KSeO2F (P21/m) by DFT-r2SCAN (remark: without LO-TO splitting) → highest optical phonon frequency at Γ 908 cm^-1
AlAs₂B (R3m, no. 160), at p = 10 GPa by DFT-r2SCAN (remark: without LO-TO splitting) → highest optical phonon frequency at Γ 714 cm^-1
CdSe₄SiTl₂ (I-42m, no. 121) by DD-RSH-CAM+SOC → calculated Eg^dir 1.349 eV
AlC₂Hf (P4/mmm, no. 123) by WC → softest optical mode frequency at q = 0 (negative if unstable) 164.0 cm^-1
YAuSe2 (R-3m) by DFT-PBEsol → softest optical mode frequency at q = 0 (negative if unstable) 50.00 cm^-1, average ε∞ 7.025, directionally averaged long-wavelength refractive index 2.650, birefringence n∥ − n⊥ relative to the optic axis 0.497
Cd₃Hg₂Se₅ (R3m, no. 160) by DFT (LDA) → formation energy -0.4 eV atom⁻¹
MgO₆Zn₅ (P31m, no. 157) by DFT-r2SCAN → formation energy -1.9 eV atom⁻¹
V₂S₅ (vanadium(V) sulfide) (P2₁/m, no. 11), -0.5% biaxial strain parallel to (001) by r2SCAN+rVV10 → E(ε) − E(0) 0.377 meV/atom, mean in-plane stress (negative in compression) -0.607 GPa
LiPSn (R-3m, no. 166) by DFT-PBEsol → calculated VBM–CBM gap 0.0 eV
ScLaAgCu (F-43m) by HSEsol → calculated VBM–CBM gap 0.0 eV
Ga2B4N3P3 (C222) by DFT-r2SCAN → mass per unit volume 4.195 g/cc, mean NN distance 1.777 angstrom, lattice parameter along the a axis 4.436 angstrom, unit-cell parameter b 13.65 angstrom, unit-cell parameter c 4.153 angstrom, average distance from the Ga site to its 2 nearest neighbors 2.068 angstrom
β-plumbic oxide (P4₂/mnm, no. 136), +2.4% biaxial strain parallel to (100) by PET-OMAD-S (machine-learned potential) (remark: without LO-TO splitting) → highest optical phonon frequency at Γ 585 cm^-1; vs experiment: unstrained PbO2 (P42/mnm): highest zone-centre phonon 653 cm⁻¹ (Raman)
O₄Pb₂Sn (P1, no. 1), +1.5% biaxial strain parallel to (001) by PBE0 → calculated Eg^dir 3.588 eV
Ga₄Pt₃Y (P4/mmm, no. 123) by DFT-PBEsol → density of electronic states g(E) within roughly 0.2 eV on either side of the Fermi level 0.459 states/eV per atom
CdPd₃ (Pm-3m, no. 221) by revTPSS → mean atomic volume 16 Å³/atom
GeHf₂ (I4/mcm, no. 140), -1% biaxial strain parallel to (001) by PET-OMat-S (machine-learned potential) (remark: without LO-TO splitting) → highest optical phonon frequency at Γ 245 cm^-1